First-principles data

Ba4In2S5Te2 (#127), (100) face, 4.2 Å film; PBE0@PBE; calculated direct band gap: 3.313 eV
In2GaP3 (#119), O_P (next to 4 In), 1 in 15; DFT (PBEsol); substitution energy E_sub: -1.22 eV
IrSn2 (#225), (111) face, 7.3 Å film; MACE-MPA-0 (machine-learned potential); surface energy σ: 0.72 J/m²
NbWSe2Te2 (#156), neutral Nb_W, 24-atom cell, from the pure elements; PBE+D3(BJ); formation enthalpy: -1.09 eV
Fe (#225), (111) face, 15.7 Å film; DFT (PBEsol) (remark: doubtful); density of electronic states g(E) within roughly 0.2 eV on either side of the Fermi level: 1.806 states/eV per atom
Cd5S2SeTe2 (#8); DFT (PBEsol); calculated HOMO-LUMO gap: 0.000 eV
GeSiO4 (C2221), (110) surface, 5.0 Å film; r2SCAN meta-GGA; IP: 8.79 eV
ZrTiV2Co4Si4 (#6); r2SCAN meta-GGA (remark: doubtful: it includes the strain energy of another functional's geometry); enthalpy of formation: -0.64 eV per atom
TaAl (#187), (11-20) face, 5.9 Å film; DFT (PBE); electron work function: 3.83 eV
BeZnSeTe (P3m1); HSE06@PBE; calculated E_g: 2.07 eV
AgCoO2 (#166), neutral Vac_O, 28-atom cell; DFT (PBEsol); mean radial displacement of the defect's first coordination shell (positive outward): -0.207 Å; maximum host-atom displacement: 0.648 Å
PdPtTe2 (#160); DFT-LDA; density of electronic states g(E) within roughly 0.4 eV on either side of the Fermi level: 0.492 states/eV per atom
MnP (#62), (001) face, 11.6 Å film; DFT (PBEsol); density of electronic states g(E) within roughly 0.2 eV on either side of the Fermi level: 0.675 states/eV per atom; spin polarisation in the vicinity of the Fermi level: -22.59 %; largest local magnetic moment (spin contribution): 2.018 μB
rhombohedral perovskite CsGeBr3, Al_Ge, 1 in 7; PBE+D3(BJ) (remark: doubtful: it includes the strain energy of another functional's geometry); substitution energy E_sub: -0.46 eV
ilmenite-type MgGeO3 (#148); revPBE+D3; enthalpy of formation: -2.16 eV per atom [expt.: MgGeO3 (phase not stated): formation enthalpy = -1208.3 kJ/mol (298 K)]
W2S3Se (#12), 2D sheet, 1 layer; PBE+D3(BJ); calculated direct band gap: 1.819 eV
In2AlAsSb2 (#156), (11-20) face, 9.0 Å film; DFT (PBEsol); E_vac − E_CBM: 3.75 eV
Sb2S3 (Pnma); r2SCAN meta-GGA (remark: doubtful: it includes the strain energy of another functional's geometry); enthalpy of formation: -0.29 eV per atom [expt.: formation enthalpy = -35.7 kcal/mol, or -0.31 eV/atom (291 K)]
GaAl4As5 (#82), (100) face, 4.5 Å film; HSE06 hybrid DFT (remark: doubtful: the step to a band edge, which was taken from another method's bands, may not hold here); IP: 5.01 eV
InAl2Ga3N6 (Pm); PET-MAD-S 1.6 (machine-learned potential); K_0: 188 GPa
Pt2GeSi (P4mm), (110) surface, 9.8 Å film; DFT (PBEsol); calculated E_g: 0.00 eV
In5AlP6 (#25); PET-OMat-S (machine-learned potential); mean atomic volume: 25.4 A^3/atom
Zr2NbCN2 (Imm2), (010) surface, 6.8 Å film; DFT-LDA; electron work function: 3.17 eV
NaAuPb (Fmmm), (110) surface, 7.3 Å film; DFT (PBEsol); avg. NN distance r_NN: 2.944 Å; film thickness measured between the outermost atomic centers: 7.286 Å; closest atom–atom distance: 2.860 Å
Ti6GaPb (#187), neutral Ga_Ti (site 1 of 2), 24-atom cell, from the pure elements; DFT (PBE); formation enthalpy: -0.14 eV
D019 Fe3Ga; SevenNet-l3i5 (machine-learned potential); mean atomic volume: 12.2 A^3/atom [expt.: Fe3Ga (Pm-3m): volume = 12.67 Å³/atom (diffraction)]
GaAlPSb (#156), (11-20) face, 6.1 Å film; HSE06 hybrid DFT; E_vac − E_CBM: 4.41 eV
Na2NiAlF7 (#74); DFT (PBEsol); enthalpy of formation: -2.78 eV per atom
Z-phase NbCrN; DFT (PBE); density of electronic states g(E) within roughly 0.4 eV on either side of the Fermi level: 0.402 states/eV per atom
Al2Ga6PAs7 (#8); MACE-MPA-0 (machine-learned potential); enthalpy of formation: -0.40 eV per atom
wurtzite InP (#186), (10-10) face, 10.8 Å film; r2SCAN+SOC; E_vac − E_CBM: 3.99 eV [expt.: InP (F-43m): electron affinity = 4.4 eV (approximate value)]
SiO2 (P21); non-SCC DFTB (tight binding); mean atomic volume: 13.9 A^3/atom [expt.: SiO2 (P3221): volume = 13.03 Å³/atom (diffraction)]